With r²SCAN, we obtain for AlCd2O6Sb (space group P21/c, no. 14) a mean atomic volume of 11 Å^3/atom.
When V3O5 (C2/c) is measured, the volume is 10.17 Å³/atom (diffraction). With r2SCAN+U, we obtain for oxyvanite (trivanadium pentoxide) a mean atomic volume of 10 Å^3/atom.
Calculations on K2TlBiCl6 (space group Pc) with r2SCAN+rVV10 yield a mean atomic volume of 31 Å^3/atom.
In the lab, BF7Sn2 (P21/c) shows a volume of 16.80 Å³/atom (diffraction). With r2SCAN+rVV10, we obtain for BF7Sn2 (space group P1, no. 1) a mean atomic volume of 14 Å^3/atom.